Computed values

zinc-blende AlP (F-43m), +2% biaxial strain in the (001) plane
functional: rSCAN
volume: 21 Å³/atom

ZnHgS2 (P-4m2)
functional: PBEsol
volume: 22 Å³/atom

Zr2Ni (I4/mcm)
functional: r2SCAN
volume: 18 Å³/atom
expt.: volume = 18.32 Å³/atom (diffraction)

Cu2Al3 (P-3m1), -2% biaxial strain in the (0001) plane
functional: EAM (force field)
volume: 13 Å³/atom

D022-TiGa3
functional: PBE
volume: 16 Å³/atom
expt.: volume = 15.67 Å³/atom (diffraction)

rock salt strontium sulfide (Fm-3m)
functional: r2SCAN
volume: 28 Å³/atom
expt.: volume = 27.26 Å³/atom (diffraction)

Cs2TeI6 (Fm-3m), at 0.5 GPa
functional: PBEsol
volume: 42 Å³/atom

ZrTaNb2N4 (P4mm)
functional: PBE
volume: 11 Å³/atom